Simulation summary

| Formula | Space group | Case | experimental value | Method | Remark | Result |
|---|---|---|---|---|---|---|
| ordered Sn0.125Si0.375Ge0.5 | P-43m, No. 215 | aluminum on the tin site, 1 in 4 | - | r²SCAN | doubtful | substitution energy -0.10 eV |
| Fe3Ni2 | I4/mmm | - | - | PBEsol | - | mean atomic volume 10.9 Å³ per atom |
| ordered Si0.75Ge0.25 | Cc, No. 9 | - | - | PBEsol | - | mean atomic volume 18.7 Å³ per atom |
| AlNbN2 (11-20) | R-3m, No. 166 | 7.2 Å film | - | LDA | - | vacuum work function 3.83 eV |
| gamma-CsPbI3 | Pnma | - | a = 10.434, b = 4.79, c = 17.761 Å (293 K, diffraction, on the paper's own axes) | PBE | - | a-axis lattice constant 10.90 Å; length of lattice vector b 4.890 Å; unit cell dimension c 18.20 Å; ρ_calc 4.938 g/cm^3; avg. NN distance rNN 3.365 Å; average bond length from Pb to its 6 closest atoms 3.288 Å |
| InAlPAs (010) | Pm, No. 6 | 6.1 Å film | - | PBE0@PBE | - | calculated minimum vertical band gap 1.791 eV |
| ZrTaIr2Si2 | Pmn21 | (100) surface, 7.7 Å film | - | PBEsol | - | avg. NN distance rNN 2.453 Å; height difference between the highest and lowest nuclei in the film 6.297 Å; minimum distance between any two atoms 2.292 Å |
| Co2NiSi6 | P-3m1 | (11-20) surface, 7.6 Å film | - | PBE | - | vacuum work function 4.97 eV |
| ordered Si0.5Ge0.5O2 | C2221, No. 20 | - | - | PBE | - | formation energy referenced to the P41212 phases of SiO2 and GeO2 15.12 meV/atom |
| MnFe5 (100) | C2/m, No. 12 | 6.8 Å film | - | PBEsol | - | avg. NN distance rNN 2.338 Å; height difference between the highest and lowest nuclei in the film 5.524 Å; minimum distance between any two atoms 2.307 Å |
| Ta3AsP2 | Cm, No. 8 | - | - | r²SCAN | - | calculated VBM–CBM gap 0.00 eV |
| LiAgTe (110) | F-43m, No. 216 | 4.6 Å film | - | PBE | - | CBM depth below vacuum 2.88 eV |